Calculated properties

We ran DFT (r2SCAN) on TaMo2C in P63/mmc and found that its average volume per atom is 14.1 A^3/atom. We ran r2SCAN+rVV10 on Mo2Sn2Se5S3 in Pm and found that its average volume per atom is 22.9 A^3/atom. When Li2TlAsSe4 in I-42m is calculated with MS-PBEl, the average volume per atom is 26.7 A^3/atom. We ran DFT (r2SCAN) on Be3HgTe4 in P-43m and found that its average volume per atom is 25.6 A^3/atom. We ran rev-vdW-DF2 on CrAlSe3 in Cmc21 and found that its average volume per atom is 22.3 A^3/atom. We ran DFT (r2SCAN) on La8Pt5AuPb2 in Fmm2 and found that its average volume per atom is 27.7 A^3/atom. We ran Stillinger-Weber (force field) on Cd2Hg4S5Te in P3 and found that its average volume per atom is 26.3 A^3/atom. We ran hybrid DFT (HSE06) on MgZnS2 in Pmn21 and found that its average volume per atom is 21.3 A^3/atom. When TiCo4Ge6 in I-42m is calculated with DFT-PBEsol, the average volume per atom is 14.2 A^3/atom. We ran rev-vdW-DF2 on Tl2SnF2BrCl3 in C2 and found that its average volume per atom is 25.6 A^3/atom. We ran SevenNet-0 (machine-learned potential) on TiNbTa4Ni2Al16 in Fmm2 and found that its average volume per atom is 15.6 A^3/atom. We ran DFT-PBEsol on TiMoC in R3m and found that its average volume per atom is 12.4 A^3/atom. We ran PET-OMat-S (machine-learned potential) on VCo3 in R-3m and found that its average volume per atom is 10.9 A^3/atom. As measured, VCo3 (P6/mmm) has a volume of 11.21 Å³/atom (diffraction). We ran PET-OMAD-S (machine-learned potential) on BaPd2InGe in P4/nmm and found that its average volume per atom is 21.9 A^3/atom. When IrP2 in P21/c is calculated with DFT-PBEsol, the average volume per atom is 15.1 A^3/atom. We ran HSE12s on Pt6SiGe in I-42m and found that its average volume per atom is 14.8 A^3/atom. We ran GFN1-xTB (tight binding) on Sn3SiGe in Imma and found that its average volume per atom is 28.9 A^3/atom. When MgCoAs in Pnma is calculated with MACE-MPA-0 (machine-learned potential), the average volume per atom is 14.9 A^3/atom. We ran WC on Sc6AlGaO in F-43m and found that its average volume per atom is 18.3 A^3/atom. When Ru4Pd4Sb3As in P-43m is calculated with optB86b-vdW, the average volume per atom is 17.9 A^3/atom. When BaSr3Cu4O6 in P1 is calculated with DFT-PBEsol, the average volume per atom is 18.6 A^3/atom. We ran hybrid DFT (HSE06) on SrTiO3 in P21/m and found that its average volume per atom is 16.4 A^3/atom. In the lab, SrTiO3 (Pm-3m) shows a volume of 11.91 Å³/atom (diffraction). We ran PET-OMat-S (machine-learned potential) on YNi3Al2 in Cmmm and found that its average volume per atom is 14.9 A^3/atom. When MnReFe4Al6 in C2/m is calculated with PET-OMat-S (machine-learned potential), the average volume per atom is 12.6 A^3/atom.